DFT results

Calculations on cubic AuIn₂ (space group Fm3̄m) with PET-OMat-S (machine-learned potential) yield an average volume per atom of 24.5 Å³/atom. When it is measured, the volume is 22.91 Å³/atom (diffraction).
Calculations on InGaP2 (space group P3m1) (-1.6% biaxial strain in the (0001) plane) with PW91 yield a calculated VBM–CBM gap of 0.49 eV. Measurements on unstrained Ga0.5In0.5P (alloy, F-43m) find a band gap of 1.85 eV (direct).